Task: estimate the PBEsol result for a two-dimensional (2D) nanosheet of CdClI.
Answer: calculated maximum bandgap in the neighbourhood of the Fermi energy 2.876 eV and calculated HOMO-LUMO energy gap ΔE_HL 2.876 eV

Task: estimate the DD-PBE0 result for GaPOS3 (P1).
Answer: calculated maximum bandgap in the neighbourhood of the Fermi energy 4.757 eV and calculated HOMO-LUMO energy gap ΔE_HL 4.757 eV

Q: What does vdW-DF3-opt1 give for InGa3Al2N6 (Pmm2)?
A: The calculated maximum bandgap in the neighbourhood of the Fermi energy is 1.410 eV and the calculated HOMO-LUMO energy gap ΔE_HL is 1.410 eV.

Q: What does PBE0 give for a neutral S vacancy (site 2 of 4) in Ga5Al3Se4S4 (P3m1) (48-atom cell)?
A: The calculated maximum bandgap in the neighbourhood of the Fermi energy is 1.731 eV and the calculated HOMO-LUMO energy gap ΔE_HL is 1.731 eV.

Task: estimate the HSE06 result for Li substituting for Ca (site 2 of 2) in Ca3As2P (P-62m) (1 in 18).
Answer: calculated maximum bandgap in the neighbourhood of the Fermi energy 0.444 eV and calculated HOMO-LUMO energy gap ΔE_HL 0.000 eV

Q: What does HSE06 give for SrPbCdO2Cl2 (Cm)?
A: The calculated maximum bandgap in the neighbourhood of the Fermi energy is 3.990 eV and the calculated HOMO-LUMO energy gap ΔE_HL is 3.990 eV.

Task: estimate the HSE06 result for a neutral vacant Zn site (VZn) (next to 4 Se) in ordered Cd0.25Zn0.75S0.5Se0.5 (P-4m2) (supercell size: 32 atoms).
Answer: calculated maximum bandgap in the neighbourhood of the Fermi energy 2.245 eV and calculated HOMO-LUMO energy gap ΔE_HL 0.000 eV

Q: What does HSE06 give for Zn substituting for Cd in CdP2 (Pna21) (1 in 8)?
A: The calculated maximum bandgap in the neighbourhood of the Fermi energy is 2.068 eV and the calculated HOMO-LUMO energy gap ΔE_HL is 2.068 eV.
Experimentally, undoped CdP2 (phase not stated) has a band gap of 2.02 eV.

Task: estimate the HSE06 result for a neutral vacant Si site (VSi) in Sr2SiS4 (Ama2) (supercell size: 28 atoms).
Answer: calculated maximum bandgap in the neighbourhood of the Fermi energy 2.631 eV and calculated HOMO-LUMO energy gap ΔE_HL 2.631 eV
In experiments on undoped Sr2SiS4 (monoclinic P21/m), the band gap is 4.35 eV (powder, diffuse reflectance).

Q: What does HSE06 give for Mg substituting for Ga in ScZnGaO4 (Imma) (1 in 4)?
A: The calculated maximum bandgap in the neighbourhood of the Fermi energy is 4.584 eV and the calculated HOMO-LUMO energy gap ΔE_HL is 0.000 eV.

Q: What does HSE06+D3 give for a substitutional Pd impurity at the Mo site (PdMo) in ZrMo2O8 (zirconium molybdate) (P-3m1) (25% Pd doping)?
A: The calculated maximum bandgap in the neighbourhood of the Fermi energy is 2.122 eV and the calculated HOMO-LUMO energy gap ΔE_HL is 2.122 eV.

Q: What does HSE06 give for a substitutional Re impurity at the Ca site (ReCa) in rock-salt calcium oxide (Fm-3m) (substituted fraction x = 1/16) (remark: doubtful: the run may have ended in a false, metastable or unconverged electronic or spin state)?
A: The calculated maximum bandgap in the neighbourhood of the Fermi energy is 2.379 eV and the calculated HOMO-LUMO energy gap ΔE_HL is 0.263 eV.
In the lab, undoped CaO (Fm-3m) shows a band gap of 7.0 eV.

Task: estimate the MS-B86bl result for H2CdO2 (Cm).
Answer: calculated maximum bandgap in the neighbourhood of the Fermi energy 2.104 eV and calculated HOMO-LUMO energy gap ΔE_HL 2.104 eV
When H2CdO2 (P-3m1) is measured, the band gap is 4.45 eV (nanostructure, 40 nm, optical absorption).

Q: What does PBEsol give for a substitutional Lu impurity at the Nb site (LuNb) in rhombohedral lithium niobate (R3c) (substituted fraction x = 1/8) (remark: doubtful: the cell isn't fully relaxed)?
A: The calculated maximum bandgap in the neighbourhood of the Fermi energy is 3.018 eV and the calculated HOMO-LUMO energy gap ΔE_HL is 0.018 eV.
Experimentally, undoped LiNbO3 (R3c) has an optical gap of 3.81 eV (powder, direct allowed Tauc fit, UV-Visible Tauc plot).

Q: What does TASK give for neutral Te on the Ta site (TeTa) in K3TaSeTe3 (R3m) (supercell size: 32 atoms)?
A: The calculated maximum bandgap in the neighbourhood of the Fermi energy is 1.266 eV and the calculated HOMO-LUMO energy gap ΔE_HL is 0.409 eV.

Task: estimate the HSE06 result for rhombohedral ScCuO2.
Answer: calculated maximum bandgap in the neighbourhood of the Fermi energy 3.615 eV and calculated HOMO-LUMO energy gap ΔE_HL 3.615 eV
In the lab, it shows an optical gap of 3.88 eV (3-layer polytype, powder, UV-vis absorption spectra).

Q: What does OFR2 give for a substitutional S impurity at the O site (SO) in MgSeO4 (magnesium selenate) (I-4) (substituted fraction x = 1/16)?
A: The calculated maximum bandgap in the neighbourhood of the Fermi energy is 3.058 eV and the calculated HOMO-LUMO energy gap ΔE_HL is 3.058 eV.

Task: estimate the r2SCANh result for In2Si2O7 (indium disilicate) (Fd-3m).
Answer: calculated maximum bandgap in the neighbourhood of the Fermi energy 3.544 eV and calculated HOMO-LUMO energy gap ΔE_HL 3.544 eV

Q: What does HSE06 give for a substitutional Cl impurity at the Te site (ClTe) in Li8N2Te (I4_1md) (substituted fraction x = 1/4) (remark: doubtful: a missing or small moment may come from starting with too little spin, or none)?
A: The calculated maximum bandgap in the neighbourhood of the Fermi energy is 1.929 eV, the calculated HOMO-LUMO energy gap ΔE_HL is 0.000 eV, the M_tot per cell is 0.500 Bohr magnetons and the largest local magnetic moment (spin contribution) is 0.019 Bohr magnetons.

Task: estimate the rVV10 result for PtGeS2Se (C2/m).
Answer: calculated maximum bandgap in the neighbourhood of the Fermi energy 0.638 eV and calculated HOMO-LUMO energy gap ΔE_HL 0.638 eV

Q: What does SCAN give for neutral P on the Ge site (PGe) in MgGeP2 (magnesium germanium phosphide) (P-4m2) (supercell size: 32 atoms)?
A: The calculated maximum bandgap in the neighbourhood of the Fermi energy is 0.347 eV and the calculated HOMO-LUMO energy gap ΔE_HL is 0.000 eV.
In the lab, undoped MgGeP2 (sphalerite, F-43m) shows a band gap of 2.0 eV.

Task: estimate the HISS result for a substitutional Sb impurity at the Te site (SbTe) in a sheet of Li2TeI6 (substituted fraction x = 1/7).
Answer: calculated maximum bandgap in the neighbourhood of the Fermi energy 1.974 eV, calculated HOMO-LUMO energy gap ΔE_HL 0.698 eV, M_tot per cell 1 Bohr magnetons and largest local magnetic moment (spin contribution) 0.109 Bohr magnetons

Q: What does RS-DDH give for Co substituting for Ti in TiO2-II (Pbcn) (1 in 8)?
A: The calculated maximum bandgap in the neighbourhood of the Fermi energy is 1.843 eV, the calculated HOMO-LUMO energy gap ΔE_HL is 1.843 eV, the M_tot per cell is 1 Bohr magnetons and the largest local magnetic moment (spin contribution) is 0.794 Bohr magnetons.
Experiment gives TiO2 (Pbcn) an optical gap of 3.18 eV (nanostructure, roughly, taken as an indirect gap, at an unstated temperature, by EELS and diffuse reflectance, on a nanocrystalline powder).

Q: What does r2SCAN+rVV10 give for a substitutional P impurity at the As site (PAs) (site 3 of 5) in ordered In0.5Al0.5As0.625Sb0.375 (Cm) (substituted fraction x = 1/10)?
A: The calculated maximum bandgap in the neighbourhood of the Fermi energy is 0.486 eV and the calculated HOMO-LUMO energy gap ΔE_HL is 0.486 eV.